Calculated properties

| Compound | Space group | System | lab value | Functional | Remark | Result |
|---|---|---|---|---|---|---|
| Ge3Sn2Si3 | Cm | - | - | GFN1-xTB (tight binding) | - | G_Hill 30.06 GPa; Young's modulus (Voigt–Reuss–Hill average) 79.44 GPa; ω_max(Γ) of the simulation cell 416.7 cm^-1; mixing energy relative to Ge3Si5 and Ge3Sn5 in the Cm structure 4.822 meV atom⁻¹ |
| Fe2SeTe | P-6m2 | (11-20) surface, 7.8 Å film | - | PBEsol | - | computed bandgap energy 0.0 eV |
| K2GeF6 | P-3m1 | (10-10) surface, 4.9 Å film | - | PBEsol | - | ionization energy 7.1 eV |
| CoPd | C2/m | (001) surface, 8.7 Å thick layer | bulk Pd0.5Co0.5 (alloy): band gap 0 eV (metallic, no gap) | BLYP | - | computed bandgap energy 0.0 eV |
| inverse trirutile iron tellurate | - | - | volume 10.71 Å³/atom (diffraction) | SevenNet-0 (machine-learned potential) | - | mean atomic volume 11 Å³ per atom |
| Cd4As2S | P3m1 | (11-20) surface, 4.4 Å film | - | PBEsol | - | average nearest-neighbour interatomic distance 2.476 Å; separation of the film's two opposite outermost atomic planes 3.208 Å; minimum interatomic distance 2.373 Å |
| Fe2CoNiB2 | Fmm2 | - | - | PBEsol | - | electronic DOS in a window of about ±0.2 eV centered on the Fermi energy 0.994 states/eV per atom; spin polarization ratio near the Fermi energy -29.32 %; highest spin moment of any atom 1.664 μ_B |
| marcasite-type iron diphosphide | Pnnm | (010) surface, 8.4 Å thick layer | - | LAK | doubtful | ionization energy 5.4 eV |